Calculated properties

At the DFT-PBE level, CoPdB in Fdd2 shows a max. atomic spin moment m_s of 0.000 Bohr magnetons. At the rev-vdW-DF2 level, ordered MnPS1.5Se1.5 in Cm (under biaxial strain of -1% in the (001) plane) shows a max. atomic spin moment m_s of 4.126 Bohr magnetons, a strain energy per atom of 1.730 meV atom⁻¹ and a direction-averaged in-plane stress σ_ip (positive for tension) of -1.223 GPa. In the lab, unstrained MnPS1.5Se1.5 (alloy, layered rhombohedral, MnPSe3 type, R-3) shows an ordered moment of 4.37 μB (for Mn, 15 K, neutron magnetic PDF). According to DFT (LDA), the cobalt silver aluminum arsenide Co2Ag2AlAs in P3m1 (remark: doubtful) has a max. atomic spin moment m_s of 0.000 Bohr magnetons. At the DFT (LDA) level, the manganese tin molybdenum oxide Mn2SnMoO7 in Cm (under biaxial strain of +2% in the (001) plane) shows a max. atomic spin moment m_s of 4.215 Bohr magnetons, a strain energy per atom of 4.590 meV atom⁻¹ and a direction-averaged in-plane stress σ_ip (positive for tension) of 2.882 GPa. According to DFT (LDA), CdCl2-type NiCl2 in R-3m (+2% biaxial strain in the (0001) plane, other dimensions held) has a max. atomic spin moment m_s of 1.362 Bohr magnetons, a strain energy per atom of 6.612 meV atom⁻¹ and a direction-averaged in-plane stress σ_ip (positive for tension) of 2.817 GPa. In experiments on unstrained NiCl2 (R-3m), the ordered moment is 2.11 μB (for Ni). At the DFT-r2SCAN level, Co6O16SeSr4 in Fmm2 shows a max. atomic spin moment m_s of 2.730 Bohr magnetons. At the DFT-PBEsol level, MnAl2O4 spinel in Fd-3m (-1.6% biaxial strain in the (001) plane) shows a max. atomic spin moment m_s of 3.798 Bohr magnetons, a strain energy per atom of 4.130 meV atom⁻¹ and a direction-averaged in-plane stress σ_ip (positive for tension) of -4.213 GPa. In experiments on unstrained MnAl2O4 (spinel, Fd-3m), the ordered moment is 3.3 μB (for Mn, neutron diffraction). At the PBE+U level, La2Cu2V3O10 in I4/mmm shows a max. atomic spin moment m_s of 1.090 Bohr magnetons. According to PBE+U, CaCo3Mn4O12 in Im-3 has a max. atomic spin moment m_s of 3.720 Bohr magnetons. According to DFT-PBE, a sheet of CuCl2 (+3% uniaxial strain in its plane, at right angles to a shortest lattice vector, other dimensions held) has a max. atomic spin moment m_s of 0.058 Bohr magnetons, a strain energy per atom of -0.481 meV atom⁻¹ and a 2D uniaxial stress σ (positive in tension) of 0.083 N/m. At the DFT (LDA) level, the rubidium manganese selenide Rb2MnSe2 in Ibam shows a max. atomic spin moment m_s of 4.624 Bohr magnetons. According to PW91, a sheet of Ge2MoCrTe6 has a max. atomic spin moment m_s of 3.331 Bohr magnetons. According to DFT-r2SCAN, cerium hexaboride in Pm-3m has a max. atomic spin moment m_s of 0.776 Bohr magnetons. Measurements on it find an ordered moment of 0.7 μB (CaB6 type, for Ce, 1.3 K). At the DFT-PBE level, the yttrium rhodium cobalt carbide Y5Rh11Co4C4 in P4/mmm shows a max. atomic spin moment m_s of 0.400 Bohr magnetons. According to RPBE, the cadmium manganese sulfide CdMn3S4 in P-3m1 (under an applied pressure of 1.5 GPa) has a max. atomic spin moment m_s of 4.167 Bohr magnetons. According to PBEsol+U, the sodium nickel titanium oxide Na2NiTiO4 in P2/m has a max. atomic spin moment m_s of 1.740 Bohr magnetons. According to DFT (LDA), the iron manganese oxide FeMnO2 in C2/m has a max. atomic spin moment m_s of 4.044 Bohr magnetons. According to DFT-r2SCAN, the mercury cobalt fluoride HgCo5F12 in Cmmm has a max. atomic spin moment m_s of 2.790 Bohr magnetons. According to PBE+U, the gadolinium nickel indium germanide Gd7Ni5In6Ge3 in P-6 has a max. atomic spin moment m_s of 6.940 Bohr magnetons. At the DFT-PBE level, NiAs-type manganese telluride shows a max. atomic spin moment m_s of 3.987 Bohr magnetons and a mean carrier speed at the Fermi energy of 2.887 10⁵ m/s. In the lab, it shows an ordered moment of 5 μB (NiAs type, for Mn). At the DFT (LDA) level, cesium tetrafluoromanganate(II) in I4/mmm (under an applied pressure of 2 GPa) shows a max. atomic spin moment m_s of 4.562 Bohr magnetons. At the DFT (LDA) level, tetragonal CuMnAs in P4/nmm (+3% biaxial strain in the (001) plane) shows a max. atomic spin moment m_s of 3.320 Bohr magnetons. Experimentally, CuMnAs (tetragonal Cu2Sb type, P4/nmm) has an ordered moment of 3.6 μB (film, for Mn, 300 K, neutron diffraction). According to PW91, a sheet of CoBrCl (+0.5% biaxial strain in its plane) has a max. atomic spin moment m_s of 2.473 Bohr magnetons, a strain energy per atom of 0.078 meV atom⁻¹ and a mean in-plane 2D stress (positive = tensile) of 0.243 N/m. At the DFT-PBEsol level, the hafnium vanadium oxide HfVO4 in I-4m2 (↑↓↑↓ spin stacking of (101) planes) shows a max. atomic spin moment m_s of 0.682 Bohr magnetons. According to PBE+D3(BJ), MoS2Se2V in P3m1 (under biaxial strain of +1.5% in the (0001) plane) has a max. atomic spin moment m_s of 0.728 Bohr magnetons, a strain energy per atom of 5.343 meV atom⁻¹ and a direction-averaged in-plane stress σ_ip (positive for tension) of 3.236 GPa. At the DFT (LDA) level, the vanadium tin sulfide VSnS4 in P3m1 (under biaxial strain of +1% in the (0001) plane) shows a max. atomic spin moment m_s of 1.019 Bohr magnetons. At the rev-vdW-DF2 level, Cr2I2OS in Pmm2 (under an applied pressure of 1 GPa) shows a max. atomic spin moment m_s of 2.949 Bohr magnetons. At the DFT-r2SCAN level, the calcium iron niobium oxide Ca2FeNbO6 in P21/m shows a max. atomic spin moment m_s of 4.090 Bohr magnetons. According to DFT-PBE, the hafnium titanium vanadium oxide Hf2TiVO8 in C2/m (-2.4% biaxial (001) strain at constant perpendicular cell length) has a max. atomic spin moment m_s of 0.917 Bohr magnetons. According to DFT-r2SCAN, the sodium beryllium iron fluoride NaBe3FeF9 in P-6c2 has a max. atomic spin moment m_s of 3.730 Bohr magnetons. At the DFT-PBEsol level, the lithium vanadium fluoride LiVF4 in I41/a (↑↓↑↓ spin stacking of (001) planes) shows a max. atomic spin moment m_s of 1.549 Bohr magnetons. At the DFT-PBE level, the lanthanum iron sulfide LaFeS3 in R3m (under an applied pressure of 1.5 GPa) shows a max. atomic spin moment m_s of 2.498 Bohr magnetons.